Compound	Space group	Theory	Remark	Result	experimental value
monoclinic SrCa₅S₆ (strontium calcium sulfide)	C2/m	r²SCAN	-	C44 47.7 GPa; C55 47.9 GPa; C66 40.8 GPa; C15 -9.7 GPa; C25 9.5 GPa; C35 -0.1 GPa	-
monoclinic C₁₄H₁₂N₂O₆Zn	C2/c	r2SCAN+rVV10	-	shortest H–O bond length 0.98 Å; shortest H–C bond length 1.08 Å; shortest C–O bond length 1.25 Å; distance between nearest nitrogen atoms 1.26 Å; distance between nearest carbon atoms 1.38 Å; shortest Zn–O bond length 1.96 Å	-
monoclinic intermetallic BaRhZn₃	C2/m	r²SCAN	-	400–700 nm absorption cross section per volume of a sphere in water in the small-particle limit 27 μm²/μm³; 700–1350 nm absorption cross section per volume of a sphere in water in the small-particle limit 6.6 μm²/μm³	-
Sb2OF8	P2/c	r2SCAN+rVV10	-	ΔE_hull 60 meV atom⁻¹; cohesive energy (E_coh) 3.67 eV atom⁻¹; theoretical density 4.54 g/cm3; ΔHf (incl. SOC) -2.253 eV atom⁻¹	-
monoclinic NdCuMgSe₃ (neodymium copper magnesium selenide)	P2₁/m	r2SCAN shifted to the HSE06 gap	4f levels left out	calculated onset–gap separation (E_onset − E_gap) 0.53 eV; direct absorption onset at α = 10 μm⁻¹ 3.07 eV; α at 589 nm (direct transitions only) 2.1 per μm; ideal PCE at 0.5 μm absorber thickness (direct transitions only) 20.8 %	-
orthorhombic intermetallic RhPd₄Pt₃	Pmm2	r²SCAN	-	C11 359 GPa; C12 187 GPa; C13 125 GPa; C22 272 GPa; C23 180 GPa; C33 340 GPa	-
Sb2Te3	C2/m	r2SCAN+rVV10 shifted to the HSE06 gap	-	RI (long-wavelength limit) 5.22; ε_inf 27.3; 589 nm refractive index 5.56; long-wavelength birefringence 0.645; birefringence Δn at 589 nm 1.260; direct absorption onset at α = 1 μm⁻¹ 0.89 eV	Sb2Te3 (R-3m): electronic permittivity = 51 (in the basal plane); Sb2Te3 (trigonal, R-3m): refractive index = 9
hexagonal intermetallic GdCu₂Zn₃	P6/mmm	r²SCAN	-	DOS at the Fermi level 0.46 per eV per atom	-
CaZn3O4	Cm	r²SCAN	-	C46 -3.2 GPa	-
montebrasite (LiAl(PO₄)(OH))	-	r2SCAN shifted to the HSE06 gap	-	RI (long-wavelength limit) 1.61; ε_inf 2.58; 589 nm refractive index 1.62; long-wavelength birefringence 0.025; birefringence Δn at 589 nm 0.025; Abbe number (νd) 96	refractive index = 1.6211 (at 589 nm, least principal value)
GdGa3(BO3)4	R32	r²SCAN	-	valence band effective density of states Nv at room temperature 5.3e+20 cm^-3; E(VB) − E(VB−1) in the spin channel of the valence-band maximum 0.27 eV; absolute energy difference between the majority- and minority-spin VBMs 0.00 eV	-
triclinic intermetallic MgIn₃Bi	P-1	r2SCAN+rVV10	-	C44 10.1 GPa; C55 15.6 GPa; C66 10.7 GPa; C14 2.4 GPa; C15 -0.8 GPa; C16 1.2 GPa	-
orthorhombic intermetallic Mg₂FePt₅	Pbam	r²SCAN	-	cell volume per atom 15.0 Å^3/atom	-
LaMg11Rh	C2/m	r²SCAN	-	real part of the dielectric constant at a wavelength of 633 nm -15; ε2 at 633 nm 18	-
orthorhombic Y₄SnBiN (yttrium tin bismuth nitride)	Cmcm	r2SCAN+rVV10	-	average Bader volume of Y 17.3 Å³; average Bader volume of Sn 45.5 Å³; average Bader volume of Bi 45.0 Å³; average Bader volume of N 15.5 Å³	-
monoclinic KHfO(AsO₄)	C2/c	r²SCAN	-	K-site Vzz -3.11 ×10²¹ V/m²; asymmetry parameter η of the K EFG tensor 0.93; magnitude of the K quadrupole coupling constant 4.53 MHz; highest pure quadrupole resonance frequency of potassium 2.57 MHz; Hf-site Vzz -57.4 ×10²¹ V/m²; asymmetry parameter η of the Hf EFG tensor 0.45	-